First-principles data

We ran rev-vdW-DF2 on β-GaS [P63/mmc] (+1.5% uniaxial strain along [0001]) (remark: without LO-TO splitting) and found that its highest Γ-point phonon frequency is 354 1/cm. In experiments on unstrained GaS (β, P63/mmc), the highest zone-centre phonon is 360.7 cm⁻¹ (293 K, A1g, Raman-active modes, Raman scattering).
We ran optPBE-vdW on As2Se3 [R-3m, #166] and found that its volume per atom is 24 A^3/atom. When As2Se3 (P21/c) is measured, the volume is 25.62 Å³/atom (diffraction).
When BiSb3Se6 [Cm, #8] is calculated with rVV10, the volume per atom is 29 A^3/atom.
We ran PBEsol on Rb2HOBr [P21/m, #11] and found that its static dielectric constant is 7.
We ran HSE06 on Ti2Co [I4/mcm] and found that its formation energy per atom is -0.1 eV atom⁻¹.
When ordered Al0.5Ga0.5Se0.5S0.5 [Pm, #6] is calculated with LDA, the average electron effective mass is 0.42 m_0.
When MgSc3Co2 [P4/mmm, #123] is calculated with PBEsol, the min. optical phonon freq. at Γ (imag. as negative) is 93.50 1/cm.
When ordered InAs0.75Sb0.25 [R3m, #160] is calculated with r2SCAN, the theoretical density is 5.549 g/cm³, the average nearest-neighbor distance is 2.665 Å, the lattice constant a is 4.399 Å, the c is 43.16 Å and the mean bond length between the In site and its 4 nearest neighbours is 2.697 Å.
We ran PBEsol+DMFT on Hf2TiAg [P4/mmm] and found that its highest long-lived on-site d-electron moment in the paramagnetic (PM) phase is 0.111 μB, its maximum equal-time d-shell moment is 1.622 μB and its mass enhancement m*/m is 1.048.
We ran LDA on Zn4OTeS2 [P-42m, #111] and found that its computed bandgap is 0.0 eV.
We ran LAK on ordered In0.5Al0.5P [I-42d, #122] (+1.5% biaxial strain in the (001) plane) and found that its E(ε) − E(0) is 3.877 meV per atom and its average of the two in-plane principal stresses (tension taken as positive) is 1.818 GPa.
We ran HSE06 on NiB4 [R-3m, #166] and found that its min. optical phonon freq. at Γ (imag. as negative) is 286.1 1/cm.
When MgAg2GeS4 [I-4, #82] is calculated with PBEsol, the c13 is 57.45 GPa, the c33 is 79.05 GPa, the c44 is 21.57 GPa, the Poisson's ratio from the Hill-averaged bulk and shear moduli is 0.378, the longitudinal sound speed in the polycrystalline material is 4.563 km/s and the aggregate shear-wave velocity VS is 2.018 km/s.
We ran r2SCAN on WGe2 [I4/mmm, #139] (+1.5% uniaxial strain along [100], other dimensions held) and found that its electronic density of states near the Fermi level (within about 0.2 eV) is 0.208 states/eV per atom, its mean Fermi speed is 4.546 10⁵ m/s, its E(ε) − E(0) is 3.576 meV per atom and its uniaxial stress (tension positive) is 5.034 GPa.
We ran LDA on CaMgTi2O6 [R3, #146] and found that its volume per atom is 11 A^3/atom.
When ordered Hf0.5Zr0.5SiAs [P4mm, #99] is calculated with PBEsol, the formation energy per atom is -0.8 eV atom⁻¹.
We ran PBEsol on TiGe2C3 [P63mc, #186] and found that its formation energy per atom is 0.3 eV atom⁻¹.
We ran SCAN on Sr2Pt2Cd [Immm, #71] and found that its electronic density of states near the Fermi level (within about 0.2 eV) is 0.417 states/eV per atom.
We ran r2SCAN on RbCl2F [P4/mmm, #123] and found that its computed smallest direct gap is 2.794 eV.
We ran WC on Ge2Sn4SiC [Amm2, #38] (+0.8% uniaxial strain along [100]) and found that its computed bandgap is 0.0 eV.
When Pt3Ni2Au [P4/mmm, #123] (at 2.5 GPa) is calculated with SevenNet-0 (machine-learned potential) (remark: without LO-TO splitting), the highest Γ-point phonon frequency is 225 1/cm.
When Mg6Pd2Zn [P-3m1, #164] is calculated with PBEsol, the electronic density of states near the Fermi level (within about 0.2 eV) is 0.297 states/eV per atom, the G_VRH is 28.96 GPa, the VRH-averaged elastic modulus E is 75.63 GPa, the c11 is 123.8 GPa, the c12 is 53.40 GPa and the c13 is 26.53 GPa.
We ran r²SCAN-L on ZnTi5 [P-6m2] and found that its formation energy per atom is 0.0 eV atom⁻¹.
We ran r2SCAN on ZnC4H4SeS3 [P1, #1] and found that its mean electronic dielectric constant ε∞ is 3.657 and its zero-frequency electronic refractive index (directional average) is 1.912.
We ran GFN1-xTB (tight binding) on SnGeSi4 [P3m1, #156] (at 1 GPa) and found that its volume per atom is 24 A^3/atom.
We ran r²SCAN+SOC on Tl2PdHgCl6 [C2/m, #12] and found that its volume per atom is 29 A^3/atom.
When CaHOF [R3m] is calculated with SevenNet-l3i5 (machine-learned potential), the min. optical phonon freq. at Γ (imag. as negative) is 225.7 1/cm.
We ran r2SCAN on CuYCl4 [I-4] and found that its min. optical phonon freq. at Γ (imag. as negative) is 49.88 1/cm, its mean electronic dielectric constant ε∞ is 3.137 and its zero-frequency electronic refractive index (directional average) is 1.771.
We ran rSCAN on GeS2 [I-42d, #122] (at 6 GPa) and found that its computed smallest direct gap is 2.728 eV.
We ran PBEsol on LaCo2Si2 [Fmmm, #69] and found that its volume per atom is 16 A^3/atom. Experiment gives LaCo2Si2 (I4/mmm) a volume of 16.27 Å³/atom (diffraction).
When Ti3Mo3Ge2Si [P-62m, #189] (+1% uniaxial strain along [0001]) is calculated with LAK, the volume per atom is 16 A^3/atom.
When BaBi2O6 [P-31m, #162] is calculated with PBEsol, the bulk elastic modulus is 75 GPa.